Simulation summary

crystal, space group, case, functional, volume [Å³/atom], experimental value
rhombohedral LaAlO₃, -, -, PET-OMAD-S (machine-learned potential), 11.0, volume = 11.05 Å³/atom (diffraction)
rhombohedral GeTe, -, +1% equibiaxial strain in (11-20), LDA, 26.8, unstrained GeTe (Fm-3m): volume = 27.27 Å³/atom (diffraction)
Ag2AlInTe4, I-4, -, PBEsol, 31.4, -
CuRh, "P-3m1, #164", -, PBEsol, 12.7, -
Ti₂IrAl, "P4/mmm, #123", -, PBEsol, 15.1, -
Ta₂MoN₃, "P-62m, #189", -, MACE-MPA-0 (machine-learned potential), 11.0, -
Mo₃Cu, "Pm-3m, #221", -, EAM (force field), 16.2, -
Al₂GaP₂As, "I-4m2, #119", -, PBEsol, 21.1, -
LiF, Fm-3m, +3% uniaxial strain along [001], PBEsol, 8.1, unstrained LiF (Fm-3m): volume = 8.17 Å³/atom (diffraction)
B2 LuAu, -, +1.5% equibiaxial strain in (001), PBE+D3(BJ), 21.6, unstrained LuAu (Pm-3m): volume = 21.35 Å³/atom (diffraction)
L12 NbRh₃, -, -, SCAN, 14.3, volume = 14.34 Å³/atom (diffraction)
ordered Ga₀.₅In₀.₅Sb, "C222, #21", -, r²SCAN, 25.6, -
calcite-type MgCO₃, -, +0.5% equibiaxial strain in (0001), TPSS, 9.5, unstrained MgCO3 (R-3c): volume = 9.29 Å³/atom (diffraction)
ordered Cs₀.₇₅K₀.₂₅H, "Pm-3m, #221", -, PET-OMAD-S (machine-learned potential), 28.8, -
LaP, "P6₃/mmc, #194", -, MACE-MPA-0 (machine-learned potential), 28.3, LaP (Fm-3m): volume = 27.18 Å³/atom (diffraction)
BeZnSeTe, "R3m, #160", -2% equibiaxial strain in (0001), PET-MAD-S 1.6 (machine-learned potential), 22.0, -